Computed values

According to DFT-r2SCAN, monoclinic Au3Bi3Te5Se in Cm (remark: doubtful: the gap is so narrow that the bands may be inverted) has a hole eff. mass (directional harmonic avg.) of 0.267 m0.
At the DFT-HSE06 level, Sn3Si5C6Ge2 in P3m1 (+0.8% biaxial strain in the (0001) plane) shows a computed VBM–CBM gap of 0.0 eV.
According to HSE06+D3(BJ), triclinic C20H10N4O2 in P-1 (at p = 2 GPa) has a computed VBM–CBM gap of 1.7 eV.
According to r2SCAN+rVV10, tetragonal Fe5Sn in P4/mmm has an E_form of 0.1 eV per atom.
According to DFT (LDA), tetragonal K2CaI4 in I4/mmm (remark: doubtful) has a CBM effective mass of 0.53 m0.
According to PET-OMat-S (machine-learned potential), monoclinic FePd4Co4 in C2/m has a bulk elastic modulus of 143 GPa.
At the BEEF-vdW level, monoclinic SnPtSSe3 in Pm shows a Voigt–Reuss–Hill shear modulus of 13.66 GPa, an isotropic Young's modulus in the Voigt–Reuss–Hill (VRH) scheme of 33.50 GPa and a νH of 0.226.
According to DFT-PBEsol, orthorhombic Nb6MoCo5 in Immm has an average volume per atom of 14 Å3/atom.
At the DFT-r2SCAN level, cubic MnCo2In in Fm-3m (using the MnCo2Al cell parameters) shows a DOS near EF (about ±0.2 eV) of 0.687 states/eV per atom, an avg. Fermi velocity vF of 2.725 10⁵ m/s, a degree of spin polarisation around EF of 4.16 %, a Voigt–Reuss–Hill shear modulus of 121.5 GPa, an isotropic Young's modulus in the Voigt–Reuss–Hill (VRH) scheme of 322.0 GPa and a stiffness matrix element C11 of 392.3 GPa.
According to PET-OMAD-S+D3(BJ) (machine-learned potential), triclinic C14H6Mn2O6 in P-1 has an average volume per atom of 12 Å3/atom. Experiment gives it a volume of 12.14 Å³/atom (150 K, diffraction).
According to MS2, tetragonal Al4CN2Se in I-42m has an E_form of -0.8 eV per atom.
At the DFT-HSE06 level, tetragonal Mg2Cu2BiSb in P-4m2 shows a bulk elastic modulus of 65 GPa.